First-principles data

β-GaSe (P63/mmc), +2.4% biaxial strain in the (0001) plane
functional: DFT (LDA)
remark: without LO-TO splitting
highest optical phonon frequency at Γ: 307 cm^-1
experiment: unstrained GaSe (hexagonal layered (beta), P63/mmc): highest zone-centre phonon = 306.4 cm⁻¹ (single crystal, Raman scattering)

YScN2 (I4_1/amd, #141), cell parameters taken from ScInN2
functional: DFT-PBE
near-Fermi-level density of states (DOS, window half-width ≈ 0.2 eV): 0.015 states/eV per atom

HfZr2TiN4 (Pmm2), -1% biaxial strain in the (001) plane
functional: PET-MAD-S 1.6 (machine-learned potential)
cell volume per atom: 11.1 Å³ per atom

shandite-type Sn2Co3S2
functional: DFT (LDA)
remark: doubtful: it includes the strain energy of another functional's geometry
formation energy per atom: -0.53 eV per atom

BiCuRb2Cl6 (P-3m1, #164)
functional: DFT-PBE
remark: doubtful: it includes the strain energy of another functional's geometry
formation energy per atom: -1.26 eV per atom

Pb2SSe (P4/mmm, #123)
functional: DFT-PBE
E − E(R3m): -171.1 meV atom⁻¹

TaTiGe2Si2 (F222, #22), shear strain of +3% between the [010] and [001] directions
functional: DFT-r2SCAN
mean nearest-neighbor separation: 2.563 Å
shortest Ge nearest-neighbour distance: 2.543 Å
maximum distance from Ge to its first-shell neighbors: 2.878 Å

AlGa2In3N6 (P3m1, #156), +1% axial strain along [0001] at fixed cross-section
functional: DFT-r2SCAN
theoretical bandgap energy: 0.36 eV

MnNiSb (I-4m2, #119)
functional: DFT-PBE
remark: not the ground state
crystal density: 7.502 g/cm^3
mean nearest-neighbor separation: 2.567 Å
unit cell dimension a: 4.208 Å
cell length c: 5.884 Å
mean distance d_avg of the 8 nearest atoms from the Ni site: 2.567 Å
experiment: MnNiSb (C1_b half-Heusler, F-43m): density = 7530 kg/m³

W3Ta2 (C2/m, #12)
functional: DFT-PBEsol
cell volume per atom: 16.3 Å³ per atom

hexagonal BiK3 (P6_3/mmc, #194)
functional: DFT-PBEsol
arithmetic mean of the Voigt and Reuss shear moduli: 5.94 GPa
polycrystalline Young's modulus (Hill): 15.24 GPa
c11: 21.66 GPa
c12: 10.88 GPa
c13: 3.44 GPa
c33: 26.42 GPa

LiGaSe2 (Pna21)
functional: DFT-r2SCAN
crystal density: 4.160 g/cm^3
mean nearest-neighbor separation: 2.438 Å
unit cell dimension a: 6.873 Å
b lattice parameter: 8.278 Å
cell length c: 6.584 Å
mean distance d_avg of the 4 nearest atoms from the Ga site: 2.414 Å
experiment: density = 4.24 g/cm³ (single crystal, calculated from X-ray cell), a = 6.832, b = 8.237, c = 6.535 Å (diffraction, on the paper's own axes)

YScBN3 (Pm)
functional: DFT-r2SCAN
electron band mass: 0.69 m0

ReTi2WS8 (P-6m2, #187), biaxially strained by +0.8% in the (0001) plane
functional: PBE+D3(BJ)
remark: doubtful: the average over energy may be far from the value at the Fermi level itself, and can even change the other way
near-Fermi-level density of states (DOS, window half-width ≈ 0.4 eV): 0.364 states/eV per atom
spin polarization around the Fermi energy: 13.57 %

Ba2VNiO6 (P4/mmm)
functional: PET-OMat-S (machine-learned potential)
compression modulus: 109 GPa

Hf3ZrN2 (Amm2), +1.5% biaxial strain in the (100) plane, other dimensions held
functional: DFT-PBE
near-Fermi-level density of states (DOS, window half-width ≈ 0.2 eV): 0.444 states/eV per atom
average in-plane stress (σxx + σyy)/2 (tensile > 0): 6.300 GPa